Simulation summary

* La4 O4 S1 Te1 (Cmmm, #65), +1.6% biaxial strain in the (100) plane: r2SCAN min. optical phonon freq. at Γ (imag. as negative) 40.81 cm-1, ε_∞ (isotropic average) 5.609, mean long-wavelength refractive index 2.368
* Ir1 Na1 S2 (R3m, #160): r2SCAN electron band mass 0.37 m0
* alpha-SnO, -3% uniaxial strain along [110], other dimensions held: HSE06+D3(BJ) min. optical phonon freq. at Γ (imag. as negative) 121.4 cm-1
* Co3 Pt1 Si8 (Pm-3m, #221): PBEsol near-Fermi-level density of states (DOS, window half-width ≈ 0.4 eV) 0.315 states/eV per atom, highest Gamma-point phonon wavenumber of the calculated cell 456.1 cm-1
* Ag1 Mg1 Rb1 Te2 (I-4m2, #119), -0.5% uniaxial strain along [001]: SCAN volume 31.6 Å³ per atom
* La2PdCuGe2 (P-6m2), on the lattice of La2NiCuGe2: LDA near-Fermi-level density of states (DOS, window half-width ≈ 0.2 eV) 0.460 states/eV per atom
* BaCaAuBi (F-43m): PET-OMAD-S (machine-learned potential) E_f -0.79 eV atom⁻¹
* Cd1 Mg1 S1 Se2 Zn1 (Cc, #9), -0.75% uniaxial strain along [010]: PBEsol (remark: without LO-TO splitting) highest Γ-point phonon frequency 340 cm-1
* Bi1 Sb1 Sc2 Se4 Te2 (Cm, #8): rVV10 volume 28.8 Å³ per atom
* Ta3Ti3Ge2Si (P-62m): r²SCAN+D3(BJ)+SOC near-Fermi-level density of states (DOS, window half-width ≈ 0.2 eV) 0.734 states/eV per atom
* c-BP, -1.6% uniaxial strain along [001]: PET-MAD-S 1.6 (machine-learned potential) (remark: without LO-TO splitting) highest Γ-point phonon frequency 814 cm-1 [expt.: unstrained BP (zinc blende, F-43m): highest zone-centre phonon = 794 cm⁻¹ (300 K, Raman scattering)]
* C3 Si1 Sn2 (Imm2, #44): PET-OMAD-S (machine-learned potential) bulk elastic modulus 154 GPa
* thortveitite-type Sc₂Ge₂O₇, -0.75% biaxial strain in the (100) plane: HSE06 calculated minimum direct energy gap 6.425 eV, total energy per atom referenced to zero strain 0.931 meV/atom, average in-plane stress (σ_xx + σ_yy)/2 (tensile > 0) -1.601 GPa
* MgLaNO (Pmc21): r2SCAN (remark: doubtful) reciprocal of the direction-averaged inverse hole effective mass 1.148 m0
* GeGa2O4 (Ama2): MACE-MPA-0 (machine-learned potential) min. optical phonon freq. at Γ (imag. as negative) 32.73 cm-1
* Ag1 Au1 Ir2 Sn8 (I4/mmm, #139): PET-OMat-S (machine-learned potential) E_f -0.16 eV atom⁻¹